NaLiGa2Si4O12 [C2] by DFT (r2SCAN) => enthalpy of formation -2.70 eV/atom
Ti8C4N [R-3m] by DFT (r2SCAN) => enthalpy of formation -1.02 eV/atom
Mn4H7 [P-43m] by r²SCAN+rVV10 => enthalpy of formation -0.08 eV/atom
beta-Sr2SiO4 [P2_1/c] by hybrid DFT (HSE06) => enthalpy of formation -3.12 eV/atom [measured: formation enthalpy = -2329 kJ/mol (monoclinic)]
NaSrSnNbO6 [F-43m] by HSEsol => enthalpy of formation -2.50 eV/atom
V2CAs [P63/mmc] by DFT (r2SCAN) => enthalpy of formation -0.62 eV/atom
CuMg30AlO32 [P4/mmm] by hybrid DFT (HSE06) => enthalpy of formation -2.74 eV/atom
GaN by hybrid DFT (HSE06) => enthalpy of formation -0.56 eV/atom [measured: formation enthalpy = -37.7 kcal/mol, or -0.817 eV/atom (standard heat of formation extracted from N2 equilibrium pressure curve, equilibrium N2 pressure)]
BiCu3Se4 [I-42m] by r²SCAN+rVV10 => enthalpy of formation -0.21 eV/atom
AgGa3As2Se2 [C2] by DFT (r2SCAN) => enthalpy of formation -0.43 eV/atom
InSbS2 [R-3m] by r²SCAN+rVV10 => enthalpy of formation -0.45 eV/atom
Pb2MoO5 [C2/m] by DFT (r2SCAN) => enthalpy of formation -1.80 eV/atom [measured: formation enthalpy = -1274 kJ/mol (298.15 K, solution calorimetry)]
high-pressure clinoenstatite (MgSiO3) [C2/c] by DFT (r2SCAN) => enthalpy of formation -3.06 eV/atom [measured: MgSiO3 (enstatite, Pbca): formation enthalpy = -1549 kJ/mol (298 K)]
Ti3P [P4_2/n] by DFT (r2SCAN) => enthalpy of formation -0.93 eV/atom
Sr2CuAs2O8 [C2/m] by r²SCAN+U => enthalpy of formation -1.95 eV/atom
Cu3Au7 [C2/m] by DFT (r2SCAN) => enthalpy of formation -0.02 eV/atom
Ta2W3Re2 [I4/mmm] by DFT (r2SCAN) => enthalpy of formation -0.19 eV/atom
TaRh4Ga3 [I4/mmm] by DFT (r2SCAN) => enthalpy of formation -0.66 eV/atom
La3BiO6 [I2_13] by DFT (r2SCAN) => enthalpy of formation -3.06 eV/atom
MoSeS [P-3m1] by r²SCAN+D4 => enthalpy of formation -0.86 eV/atom
Mg3SiO5 [P6_3mc] by DFT (r2SCAN) => enthalpy of formation -2.91 eV/atom
Tm2CO [C2/c] by DFT (r2SCAN) => enthalpy of formation -2.07 eV/atom
ordered MgSe0.5S0.5 [Pna2_1] by hybrid DFT (HSE06) => enthalpy of formation -1.50 eV/atom
Zr4RhAg [P4/mmm] by DFT (r2SCAN) => enthalpy of formation -0.35 eV/atom
MgHfN2 [I4_1/amd] by DFT (r2SCAN) => enthalpy of formation -1.70 eV/atom
ordered Cd0.2Zn0.8O [P3m1] by DFT (r2SCAN) => enthalpy of formation -1.51 eV/atom
pseudobrookite-type Ga2TiO5 by hybrid DFT (HSE06) => enthalpy of formation -2.39 eV/atom
HfCu4Cd [F-43m] by DFT (r2SCAN) => enthalpy of formation -0.16 eV/atom
Na4SnO3 [Cc] by HSEsol => enthalpy of formation -1.43 eV/atom
PbTaF7 [P2_1/m] by r²SCAN0 => enthalpy of formation -3.32 eV/atom
ScHf2Sn [P4/mmm] by DFT (r2SCAN) => enthalpy of formation -0.28 eV/atom
ordered PbSe0.75S0.25 [P4/mmm] by r²SCAN+rVV10 => enthalpy of formation -0.66 eV/atom